DFT results

Mg<sub>2</sub>HfIn in P4/mmm, No. 123
functional: r2SCAN+SOC
volume per atom: 21.0 A^3/atom

CdI2-type NiO<sub>2</sub>
functional: rev-vdW-DF2
volume per atom: 9.8 A^3/atom

monoclinic wolframite ScNbO<sub>4</sub>
functional: DD-RSH-CAM
calculated smallest direct gap: 6.335 eV
measured: band gap = 4.8 eV (monoclinic wolframite-type, powder, UV-vis diffuse reflectance)

Rb<sub>2</sub>LiTlCl<sub>6</sub> in Fm-3m, No. 225
functional: PBEsol+D3(BJ)
mean high-frequency relative permittivity: 3.363
orientationally averaged refractive index in the long-wavelength limit: 1.834
signed birefringence (n<sub>ε</sub> − n<sub>ω</sub>): 0.000

Rb<sub>2</sub>HOBr in P2<sub>1</sub>/m, No. 11, -1% uniaxial strain along [001]
functional: r2SCAN meta-GGA
ε<sub>s</sub>: 5.7

SnGe<sub>2</sub>SiO<sub>8</sub> in Immm, No. 71
functional: DFT (PBEsol)
ε<sub>s</sub>: 35.4

Sc<sub>2</sub>AlF<sub>9</sub> in P-3m1, No. 164, -0.8% biaxial strain in the (0001) plane
functional: DFT (PBEsol)
E<sub>strain</sub>: 0.671 meV/atom
average in-plane stress (σ<sub>xx</sub> + σ<sub>yy</sub>)/2 (tensile > 0): -0.920 GPa

NiTa<sub>2</sub>S<sub>2</sub>O<sub>4</sub> in Cm, No. 8
functional: r2SCAN meta-GGA
formation enthalpy: -1.95 eV atom⁻¹